CrGa<sub>12</sub>Y<sub>4</sub> in Im-3m by GGA-PBE → magnetic moment 0.12 μB/atom
Ga<sub>2</sub>SSe<sub>3</sub>Tl<sub>2</sub> in P3m1 by PBE+D3(BJ) → elastic constant C44 8.53 GPa
BiCl<sub>6</sub>K<sub>2</sub>Rb in Fm-3m by GGA-PBE → calculated smallest direct gap 3.930 eV
Mo<sub>2</sub>NbS<sub>8</sub>W in Cm, at 4.5 GPa by r²SCAN (remark: doubtful) → density of states within about 0.4 eV of the Fermi level 0.225 states/eV per atom
MoTa in R-3m, (0001) biaxial strain, ε = +1.5% by rev-vdW-DF2 → density of states within about 0.2 eV of the Fermi level 0.778 states/eV per atom, mean in-plane stress, positive in tension 4.654 GPa
Nb<sub>2</sub>P<sub>5</sub> in Pnma, (001) biaxial strain, ε = -1% by GGA-PBE → lattice constant a 16.65 Å, lattice constant b 3.323 Å, lattice constant c 7.975 Å, density 5.127 g/cm³, mean distance to the nearest neighbour 2.401 Å, shortest distance from Nb to its first shell of neighbours 2.482 Å [expt.: Nb2P5 (orthorhombic high-pressure phase, quenched, Pnma): a = 16.727, b = 3.345, c = 7.909 Å (single crystal, 150 K, Pnma setting, single-crystal X-ray diffraction, on the paper's own axes)]
AuPtTi<sub>2</sub> in P4/mmm, lattice parameters set to Ti<sub>2</sub>PtCu values by GGA-PBEsol → density of states within about 0.2 eV of the Fermi level 1.299 states/eV per atom
1T-S<sub>2</sub>Ti in P-3m1 by r²SCAN+rVV10 (remark: without LO-TO splitting) → highest zone-center phonon 380 cm-1
PbCl2-type BaCl<sub>2</sub> by HSE06@PBE → calculated band gap 6.33 eV
Cr<sub>2</sub>MgS<sub>4</sub> in Fd-3m, at 5 GPa by GGA-PBE → largest spin moment on one atom 2.885 μB
NaLaHf2O6 in I-42m by GGA-PBE → hole mass (harmonic mean over directions) 1.237 m_e
As<sub>3</sub>Co<sub>2</sub>Ni<sub>2</sub>P in Pmm2, at 20 GPa by rev-vdW-DF2 → density of states within about 0.2 eV of the Fermi level 0.539 states/eV per atom
C<sub>2</sub>PbSi in P3m1, (10-10) biaxial strain, ε = -0.5% by GW (G0W0 from PBE) → calculated band gap 1.18 eV
HfLi<sub>8</sub>O<sub>6</sub> in R-3, (0001) biaxial strain, ε = +2% by GLLB-SC → calculated smallest direct gap 8.688 eV
Br<sub>2</sub>CdHgI<sub>2</sub> in P-4m2, (001) biaxial strain, ε = -3% by PBE+D3(BJ) → strain normal to the (001) plane 4.404 %
AlAs, uniaxial strain ε = +1.2% along [001] by GGA-PBE → lowest optical phonon at the zone centre (negative if imaginary) 343.7 cm⁻¹, mean electronic relative permittivity 9.576, long-wavelength refractive index (mean over directions) 3.095 [expt.: unstrained AlAs (F-43m): refractive index 2.95 (at 850 nm); unstrained AlAs (sphalerite, F-43m): electronic permittivity 8.16 (extrapolated to high frequency)]
Cs<sub>2</sub>I<sub>6</sub>Sn in Fm-3m, uniaxial strain ε = -0.75% along [111] by HSE06@PBE → calculated smallest direct gap 0.949 eV
AlInN<sub>3</sub>Sc in Imm2 by r²SCAN → hole mass (harmonic mean over directions) 0.556 m_e
CdMgO<sub>3</sub>Zn in P3m1, (0001) biaxial strain, ε = +0.5% by MACE-MPA-0 (machine-learned potential) → energy relative to the unstrained cell 0.300 meV/atom, mean in-plane stress, positive in tension 0.694 GPa
CrLi<sub>2</sub>O<sub>3</sub> in C2/c by r²SCAN → calculated gap between filled and empty bands at the mesh's k-points, which can be wider than the band gap (0 if under 0.1 eV) 1.41 eV
SeZn, (001) biaxial strain, ε = -0.5% by GGA-PBE (remark: without LO-TO splitting) → highest zone-center phonon 197 cm-1 [expt.: unstrained SeZn (zincblende, F-43m): highest zone-centre phonon 207 cm⁻¹ (Raman scattering)]
La5Pb3 in P63/mcm by AM05 (remark: doubtful: it includes the strain energy of another functional's geometry) → formation energy -0.55 eV/atom [expt.: formation enthalpy -575.7 kJ/mol (direct isoperibol calorimetry)]
AlTi<sub>3</sub> in P6<sub>3</sub>/mmc, (0001) biaxial strain, ε = -2.25% by GGA-PBEsol → calculated band gap 0.00 eV [expt.: unstrained AlTi3 (P63/mmc): band gap 0 eV (metallic, no gap)]
AgNiPt<sub>2</sub> in P4/mmm by GGA-PBE → volume 15.0 Å³/atom
Al<sub>4</sub>W in Cm, +1% (010) biaxial strain, out-of-plane dimension fixed by GGA-PBE → mean distance to the nearest neighbour 2.639 Å, shortest distance from W to its first shell of neighbours 2.571 Å, longest distance from W to its first shell of neighbours 2.864 Å
S<sub>5</sub>Se<sub>3</sub>W<sub>4</sub> in Pm, 54% unlike-species pairs, Pm ordering by PET-OMAD-S+D3(BJ) (machine-learned potential) → volume 17.5 Å³/atom
rutile IrO<sub>2</sub>, (110) biaxial strain, ε = +1% by PET-MAD-S 1.6 (machine-learned potential) → energy relative to the unstrained cell 4.930 meV/atom, mean in-plane stress, positive in tension 6.757 GPa
Ge<sub>3</sub>N<sub>8</sub>Si<sub>3</sub> in Pm, +2.4% (100) biaxial strain, out-of-plane dimension fixed by MACE-MPA-0 (machine-learned potential) → energy relative to the unstrained cell 18.29 meV/atom, mean in-plane stress, positive in tension 9.906 GPa
TaNb2Ru3 in P4/mmm by GGA-PBE (remark: without LO-TO splitting) → highest zone-center phonon 206 cm-1
Heusler Co<sub>2</sub>FeSn by GGA-PBEsol → volume 12.9 Å³/atom
HgO in P6<sub>3</sub>mc by revPBE → calculated band gap 0.00 eV [expt.: HgO (Pnma): band gap 2.19 eV (powder, photoconductivity)]
SnGe2Si in Cm by GGA-PBE → shortest distance from Si to its first shell of neighbours 2.441 Å, longest distance from Si to its first shell of neighbours 2.643 Å